Task: estimate the r2SCAN meta-GGA result for CrSi in contact with Si(111), with Ti segregated at the interface.
Answer: energy per unit interface area 0.33 J/m2

Q: What does r²SCAN with HSE06 band edges give for Bi on Y's site in YBiO3 (R3c) (in the growth that favours it most) (remark: further charges may be stable)?
A: The formation energy E_f of the defect with charge 0 for a Fermi level at the top of the valence band is 0.35 eV.

Q: What does r2SCAN meta-GGA give for Nd₂AuP₂O (C2/m)?
A: The electric field gradient V_zz at Au is 55.7 ×10²¹ V/m², the Au quadrupolar asymmetry parameter η_Q is 0.32, the abs(C_Q) for Au is 736 MHz and the highest Au NQR frequency is 374 MHz.

Q: What does r²SCAN+rVV10 with HSE06 band edges give for the Bi₄Ge₃O₁₂(100)/GeAsSe(001) heterojunction (remark: this method missed its lab check)?
A: The CBM of Bi₄Ge₃O₁₂ relative to GeAsSe is 0.61 eV.

Task: estimate the r²SCAN with spin–orbit coupling result for ScZrCoNi (F4̄3m).
Answer: scandium orbital moment m_orb for S ∥ c -0.009 μ_B, nickel orbital moment m_orb for S ∥ c 0.039 μ_B, Sc orbital magnetic moment (spin quantization axis along a) -0.010 μ_B and Zr orbital magnetic moment (spin quantization axis along a) 0.002 μ_B

Q: What does r²SCAN with spin–orbit coupling give for Mg₂CoPt₉ (P4/mmm)?
A: The cobalt orbital moment m_orb for S ∥ c is 0.045 μ_B and the Co orbital magnetic moment (spin quantization axis along a) is 0.045 μ_B.

Q: What does r2SCAN meta-GGA give for Ca(HF2)2 (Fddd) (at 300 K)?
A: The percent of heat-carrying phonon scattering due to four-phonon processes is 15.

Task: estimate the r²SCAN+rVV10 with HSE06 band edges result for Bi₁₂GeO₂₀(110) covered by SmRh(110) (remark: this method failed a lab check: a barrier's change between two metals on one substrate; 4f levels left out).
Answer: Schottky barrier height for electrons 0.91 eV

Task: estimate the r²SCAN with HSE06 band edges result for Ag on In's site in AgIn(SO4)2 (C2/m) (in the growth that favours it most) (remark: further charges may be stable).
Answer: formation energy (E_F = E_g/2) -0.49 eV

Q: What does r2SCAN meta-GGA give for Rh₂Pd₃Pt₃ (Immm)?
A: The spin-wave stiffness is 676 meV Å² and the exchange stiffness constant A_ex is 11 pJ/m.

Task: estimate the G0W0 from r²SCAN, plus r²SCAN's shift by spin-orbit coupling result for LiCu₃TiS₄ (P4̄3m) (on the r2SCAN structure).
Answer: calculated band-gap energy 2.6 eV
In the lab, it shows a band gap of 2.23 eV (powder, diffuse reflectance).

Q: What does r²SCAN+rVV10 give for a CaF₂(111)/Ge(111) stack?
A: The ideal work of separation (W_sep) is 0.34 J/m2 and the interface dipole is -0.20 eV.

Q: What does r2SCAN meta-GGA give for SrCu2SiS4 (I-42m)?
A: The powder d_eff is 0.61 pm/V, the maximum SHG coefficient d for parallel pump and harmonic polarizations is 0.84 pm/V and the Miller coefficient is 0.004 pm/V.

Q: What does r2SCAN meta-GGA give for Mg₃MnPd₄ (P4/mmm)?
A: The shear modulus μ is 49.5 GPa, the Young's modulus is 129 GPa and the universal elastic anisotropy index is 1.1.

Q: What does r²SCAN with spin–orbit coupling give for Ni₇Cu₃ (C2/m)?
A: The magnetocrystalline anisotropy energy per unit volume is 0.061 MJ/m³ and the MCA energy is 0.0058 meV per magnetic atom.

Q: What does r²SCAN+rVV10 give for Pbam PbZrO3(011) on P3121 GeO2(10-10)?
A: The ideal work of separation (W_sep) is 1.43 J/m2, the minimum interfacial distance is 1.73 angstrom and the interface dipole is -1.22 eV.